Simulation summary

When ZrRu6Si6 (space group P6/mmm, no. 191) is calculated with MACE-MPA-0 (machine-learned potential) (remark: without LO-TO splitting), the ω_max(Γ) is 382 1/cm. When Zn3SeTe2 (space group I-4m2) is calculated with PBEsol (remark: without LO-TO splitting), the ω_max(Γ) is 207 1/cm. We ran PBE on K2TlIn (space group F-43m, no. 216) (remark: without LO-TO splitting) and found that its ω_max(Γ) is 123 1/cm. We ran MACE-MPA-0 (machine-learned potential) on Sc5InN6 (space group P2/m, no. 10) (+2% uniaxial strain along [010]) (remark: without LO-TO splitting) and found that its ω_max(Γ) is 617 1/cm. We ran PBEsol on zincblende CdS (space group F-43m, no. 216) (remark: without LO-TO splitting) and found that its ω_max(Γ) is 235 1/cm. In the lab, CdS (F-43m) shows a highest zone-centre phonon of 246 cm⁻¹ (film, 4.1 nm, 100 K, in situ resonant Raman). We ran PET-OMAD-S (machine-learned potential) on WTaCSi (space group R3m, no. 160) (remark: without LO-TO splitting) and found that its ω_max(Γ) is 687 1/cm. We ran PET-OMAD-S (machine-learned potential) on Se2MoO9 (space group Cmmm, no. 65) (remark: without LO-TO splitting) and found that its ω_max(Γ) is 837 1/cm. When a two-dimensional crystal of PbSnO2 (+2% biaxial strain in its plane) is calculated with PET-MAD-S 1.6 (machine-learned potential) (remark: without LO-TO splitting), the ω_max(Γ) is 480 1/cm.